Q: What does r²SCANh give for Cu2AlGaTe4 (space group Pc)?
A: The calculated minimum vertical band gap is 1.478 eV.
When Cu2AlGaTe4 (alloy, I-42d) is measured, the band gap is 1.45 eV (nanostructure).